Simulation summary

Calculations on NiRhAl2 in Fm-3m with DFT (PBEsol) (remark: without LO-TO splitting) yield a highest Γ-point phonon frequency of 335 cm⁻¹.
Calculations on K2ThSb2 in P-3m1 with DFT (LDA) yield a CBM effective mass of 0.61 m₀.
Calculations on AgCdI3 in C2/m with DFT (PBEsol) (remark: doubtful) yield a hole effective mass (harmonic mean over directions) of 1.279 m₀.
Calculations on LaMoO4 in C2/c with hybrid DFT (HSE06) yield a largest single-site spin moment (m_max) of 0.545 μ_B.
With PBEsol+D3(BJ), we obtain for tetragonal BaO2 in I4/mmm (uniaxially strained by +0.75% along [110]) a volume per atom of 16.0 A^3/atom. Experimentally, unstrained BaO2 (I4/mmm) has a volume of 16.33 Å³/atom (diffraction).
Calculations on AgAuN4Te2 in P-1 (uniaxially strained by +1.5% along [010]) with rVV10 yield a theoretical bandgap of 0.42 eV.
With r²SCAN+D3(BJ)-ATM+SOC, we obtain for LaScIn2N4 in Cmmm a density of electronic states g(E) within roughly 0.2 eV on either side of the Fermi level of 0.055 states/eV per atom.
With rMS-RPBEl, we obtain for NiPt2Te6 in R-3 a ΔE_f of -0.38 eV atom⁻¹.
Calculations on MgSeF in C2/m with PBE0-1/3 yield a volume per atom of 19.2 A^3/atom.
Calculations on CaPdRhP2 in I-4m2 with PET-OMat-S (machine-learned potential) yield an arithmetic mean of the Voigt and Reuss shear moduli of 40.02 GPa, an isotropic Young's modulus in the Voigt–Reuss–Hill (VRH) scheme of 108.3 GPa, a C11 of 174.7 GPa, a C12 of 83.51 GPa, a C13 of 98.47 GPa and a C33 of 207.1 GPa.
Calculations on V2Co3 in I4/mmm (pressurized to 4 GPa) with SevenNet-l3i5 (machine-learned potential) yield a volume per atom of 11.2 A^3/atom.
With MACE-MPA-0 (machine-learned potential), we obtain for IrWO5 in Amm2 (remark: without LO-TO splitting) a highest Γ-point phonon frequency of 804 cm⁻¹.